Calculated properties

PET-OMat-S (machine-learned potential) run on wurtzite-derived Zn3WN4 finished: volume = 12.6 Å³ per atom
r2SCAN+D3(BJ) run on CsCl-type LiAg finished: formation energy = -0.18 eV per atom
DFT (PBE) run on TiAlAs in #43 finished: lattice constant a = 5.053 Å, lattice constant b = 8.891 Å, lattice constant c = 8.542 Å, density = 5.184 g/cm³, mean distance to the nearest neighbour = 2.648 Å, shortest distance between two atoms = 2.643 Å
DFT (r2SCAN) run on Sr2PdO3 in #71, (0 1 0) surface, 4.0 Å film finished: surface energy = 1.09 J/m²
PET-MAD-S 1.6 (machine-learned potential) run on Hg2SeTe in #156, (11-20) surface, 6.7 Å film finished: surface energy = 0.17 J/m²
DFT (r2SCAN) run on Ti4S4TeSe3, 2D sheet (remark: doubtful) finished: work function = 5.41 eV
MACE-MPA-0 (machine-learned potential) run on CaMgSiCO6 in #146 finished: bulk modulus = 77 GPa
SevenNet-l3i5 (machine-learned potential) run on InGa5As6 in #157 finished: bulk modulus = 54 GPa
SevenNet-0 (machine-learned potential) run on MgPt2In3 in #160, Au_Pt (next to 5 In and 3 Mg), 1 in 8 finished: substitution energy = 0.55 eV
PET-MAD-S 1.6 (machine-learned potential) run on ZrTiInC in #187, neutral N_i, 32-atom cell, from the pure elements finished: formation energy = -0.57 eV
DFT (PBEsol) run on β-beryllia, N_O, 6.25% N finished: net spin moment of the cell = 1 μB, largest spin moment on one atom = 0.488 μB
DFT (r2SCAN) run on Y2PdNiBi2 in #160 finished: lattice constant a = 4.649 Å, lattice constant c = 22.79 Å
DFT (r2SCAN) run on NbWCN in #25 finished: density of states within about 0.4 eV of the Fermi level = 0.110 states/eV per atom
HSE06@PBE run on AlBN2 in #26 finished: theoretical widest gap near the Fermi level = 5.390 eV, theoretical gap between filled and empty levels = 5.390 eV
DFT (r2SCAN) run on hexagonal Na3P in P63/mmc, (0001) surface, 13.2 Å film (remark: doubtful: it includes the strain energy of another functional's geometry) finished: surface energy = 0.38 J/m²
PBE+D3(BJ) run on tetradymite-type Sb2SeTe2 in #166, P_Te, under +2% of biaxial strain in the (0001) plane, 7.14% P finished: theoretical gap between filled and empty levels = 0.000 eV
DFT (PBE) run on germanium oxide, slab cut parallel to the (001) plane, about 9 Å thick, with Se for the outermost O finished: mean distance to the nearest neighbour = 1.835 Å, height between the outermost atoms = 10.27 Å, distance from a replaced site to the nearest atom of the rest of the film = 2.171 Å
DFT (PBEsol) run on TiAu2 in I4/mmm, (001) surface, 12.7 Å film finished: density of states within about 0.2 eV of the Fermi level = 1.048 states/eV per atom, spin polarisation near the Fermi level = 13.39 %, largest spin moment on one atom = 0.335 μB
DFT (PBE) run on YScInN3 in #156, neutral Sc_In, 24-atom cell finished: theoretical widest gap near the Fermi level = 0.991 eV, theoretical gap between filled and empty levels = 0.991 eV
RPBE run on alpha-tungstic oxide in #129, neutral v_O (next to 2 W), 32-atom cell, W-rich (remark: doubtful: it includes the strain energy of another functional's geometry) finished: formation energy = 0.73 eV
PET-OMat-S (machine-learned potential) run on Zr2GeSi3 in #12, (0 0 1) surface, 14.9 Å film finished: surface energy = 1.35 J/m²
DFT (PBE) run on Mg3La3TlGa2 in #174 finished: formation energy = -0.44 eV per atom
r2SCAN+rVV10 run on boron nitride in #42, 2D sheet, 1 layer finished: theoretical smallest direct gap = 5.389 eV; vs experiment: BN (hexagonal (h-BN), P63/mmc): smallest direct gap 6.45 eV (film, doped, 300 K, photocurrent excitation spectroscopy)
DFT-LDA run on BeFeNiSi in #216 finished: density of states within about 0.2 eV of the Fermi level = 0.492 states/eV per atom, mean Fermi velocity = 3.015 10⁵ m/s
PBE0@PBE run on ZrPtS2Se2 in #6, 2D sheet, 4 layers (remark: doubtful) finished: electron affinity = 4.45 eV
DFT (PBE) run on GeSiO4 in #14, (0 0 1) surface, 4.7 Å film (remark: doubtful: it includes the strain energy of another functional's geometry) finished: surface energy = 0.75 J/m²
DFT (PBE) run on Hf2ZrC3 in #71 finished: density of states within about 0.4 eV of the Fermi level = 0.138 states/eV per atom
MACE-MPA-0 (machine-learned potential) run on D03 triiron aluminide, neutral Fe_Al, 32-atom cell, Fe-rich finished: formation energy = 0.04 eV
DFT (PBEsol) run on MoP in P-6m2, (11-20) surface, 9.6 Å film finished: mean distance to the nearest neighbour = 2.407 Å, distance between the film's outermost nuclei = 8.293 Å, shortest distance between two atoms = 2.360 Å
TPSS run on brucite (H2MgO2), 2D sheet, 2 layers finished: ionization energy = 4.45 eV
HSE06@PBE run on potassium bismuthate in #167 (remark: doubtful: the step to a band edge, which was taken from another method's bands, may not hold here) finished: theoretical smallest direct gap = 0.530 eV
GLLB-SC run on AuAsP2Se7 in C2, sheet, 2 layers finished: theoretical band gap = 0.60 eV